Calculated properties

MgNa6Cl8 Suzuki phase was studied in HSE06 hybrid DFT, where its computed smallest direct band-gap energy Eg,dir equals 6.66 eV.
Within r2SCAN+U, ferrocolumbite (Nb2FeO6) is found to have a ΔHf of -2.72 eV atom⁻¹.
Within r2SCAN meta-GGA, wurtzite-stannite MgCu2SiSe4 (temperature: 600, carriers: holes, doping: 19) is found to have an AMSET hole mobility along the second-best axis at 600 K of 5 cm²/(V s), a POP share of the total hole scattering rate at 600 K (pure crystal) of 97 %, a 1/τ_POP (holes, pure crystal, 600 K) of 131.6 per ps, a μh (p = 10¹⁹ cm⁻³, 600 K, AMSET) of 7 cm²/(V s), a hole conductivity σp from AMSET (10¹⁹ holes/cm³, 600 K) of 12 S/cm and a doping-optimised p-type AMSET power factor along the most favourable axis at 600 K of 14.4 μW/(cm K²).
SnMnLi2O4 in No. 7 was studied in HSE06, on the structure from r2SCAN, where its high-frequency relative permittivity equals 3.32.
an Ag2Pd6S(1 1 0) slab in No. 225 was studied in r2SCAN meta-GGA, where its γ_surf equals 1.26 J m-2.
Within Boltzmann equation in r2SCAN, Ca2SrO3 in No. 164 is found to have a ratio of coherence conductivity κc to total lattice thermal conductivity κL at 300 K (BTE with the r2SCAN functional) of 2.78 %, a max-to-min anisotropy ratio of the phonon thermal conductivity at 300 K from r²SCAN BTE calculations of 1.15, a lowest directional κL at 300 K (r2SCAN, phonon BTE) of 8.27 W/m-K, an average frequency-normalised phonon linewidth at 300 K (Boltzmann transport, r2SCAN) of 2.12 %, an isotropic average of the lattice thermal conductivity tensor at 300 K (Boltzmann transport, r2SCAN meta-GGA) of 9.10 W/m-K and a mean phonon thermal conductivity κph at 300 K and 20 nm grain size calculated with the r2SCAN functional of 4.13 W/m-K.
Within r2SCANh, Na2Te2O7 in Imma (remark: without LO-TO splitting) is found to have a highest phonon wavenumber at q = 0 (without LO–TO splitting) of 874 cm⁻¹.
perovskite ZrLaO2N was studied in r2SCAN meta-GGA, where its largest principal value of the r2SCAN BTE lattice thermal conductivity tensor at 300 K equals 4.19 W/m-K.
In the lab, MoAg2O4 (Fd-3m) shows an optical gap of 3.38 eV (the highest of five samples, the lowest being 3.30 eV, at an unstated temperature, by diffuse reflectance, on a powder). spinel MoAg2O4 was studied in HSE06 hybrid DFT, where its computed E_gap equals 3.60 eV.
Cu2CdSnSe2S2 in C2 was studied in PBEsol with ACBN0's U's, where its mean Hubbard parameter U for the p states of the most electronegative anion (ACBN0) equals 0.80 eV.
MoLi2O4 in No. 148 was studied in r2SCAN meta-GGA, where its shear modulus equals 18 GPa and its Young's modulus E equals 48 GPa.
Within HSE06 hybrid DFT, GaMgAgTe3 in No. 9 is found to have a computed smallest direct band-gap energy Eg,dir of 1.56 eV, a computed band gap including spin-orbit coupling of 1.39 eV, a crystal density of 5.07 g/cm3 and a formation energy with respect to competing phases of 20 meV/atom.
Within DFT (PBEsol), Sc4C2As in No. 63 (wavelength: 633, thickness: 10) is found to have a minimum plasma energy over polarizations of 1.31 eV, a median-to-maximum ratio of the plasma frequencies along the three principal axes of 0.91, a reflectance R at λ = 633 nm of 42 %, a quasi-static Q_LSPR (−ε1/ε2) at 633 nm of 0.00, a lightness in CIE L*a*b* colour space of 71 and a CIE a* of -1.
an In6PdBa(0 0 1) slab in No. 123 was studied in r2SCAN meta-GGA, where its γ_surf equals 0.70 J m-2.
Within r2SCAN meta-GGA, Er2Rh12Ge7 in P-6 is found to have a mean imaginary relative permittivity ε″ due to interband transitions in the 800–2500 nm range of 46.8, a spectrally averaged (700–1350 nm) volume-normalised absorption of a small nanosphere in water of 4.1 μm² per μm³ and a spectrally averaged (400–700 nm) volume-normalised absorption of a small nanosphere in water of 16.3 μm² per μm³.
Ta4CN3 in No. 221 was studied in G0W0 from r2SCAN, where its τe at 2 eV (G₀W₀) equals 6.6 fs, its G₀W₀ IMFP for 2 eV electrons equals 3.8 nm, its G₀W₀ IMFP for 5 eV electrons equals 1.5 nm, its inelastic lifetime τ of 2 eV holes in the G0W0 approximation equals 8.1 fs and its hot-hole inelastic mean free path λh at 2 eV from one-shot GW equals 7.3 nm.
calcite LuBO3 (temperature: 300, carriers: electrons, doping: 19) was studied in AMSET in r2SCAN, where its AMSET-calculated electron mobility μe at 300 K equals 32 cm²/(V s), its Seebeck coefficient calculated with AMSET at 300 K and an electron concentration of 10¹⁹ cm⁻³ equals -172 μV/K and its peak n-type thermoelectric power factor S²σ at 300 K from AMSET equals 3.1 μW/(cm K²).
Within r2SCAN meta-GGA, an OsZrSi(1 0 1) slab in No. 62 is found to have a WF of 3.57 eV.
Within DD-r2SCANH with spin-orbit coupling, NbAl3Sr3Si2O14 in No. 150 is found to have a computed E_gap of 7.44 eV.
Hf2N2S in P-3m1 (temperature: 300) was studied in Boltzmann equation in PET-MAD, on a structure that the potential relaxed and DFT didn't, where its wave-like tunneling fraction of κL at 300 K from the Boltzmann transport equation with a machine learning potential equals 0.80 %, its fraction of the scattering of heat-carrying phonons arising from four-phonon (4ph) processes at 300 K in a Boltzmann transport calculation with a machine learning interatomic potential (MLIP) equals 4.8 %, its κ-weighted median phonon MFP (MLIP, BTE, 300 K) equals 29.2 nm, its BTE-calculated a-axis lattice thermal conductivity κL at T = 300 K using a machine learning potential (MLP) equals 14.11 W/m-K, its lattice contribution to the thermal conductivity along b at 300 K (Boltzmann transport, ML interatomic potential) equals 14.11 W/m-K and its lattice thermal conductivity along the c axis at 300 K (BTE, MLIP) equals 7.96 W/m-K.
Within r2SCAN meta-GGA, Sc2TeS2 in No. 70 is found to have a crystal density of 3.83 g/cm3, a formation energy with respect to competing phases of 38 meV/atom and an atomisation energy per atom of 5.15 eV atom⁻¹.
ZrTi2N4 in Cmcm was studied in Boltzmann equation in r2SCAN, where its ratio of coherence conductivity κc to total lattice thermal conductivity κL at 300 K (BTE with the r2SCAN functional) equals 9.40 % and its average frequency-normalised phonon linewidth at 300 K (Boltzmann transport, r2SCAN) equals 3.44 %.
CoZr6Sb2 in No. 189 was studied in r2SCAN meta-GGA, where its ΔHf equals -0.61 eV atom⁻¹.
Within r2SCAN meta-GGA, the (10-12) surface of Nb3GaC2 in P63/mmc is found to have a WF of 3.54 eV.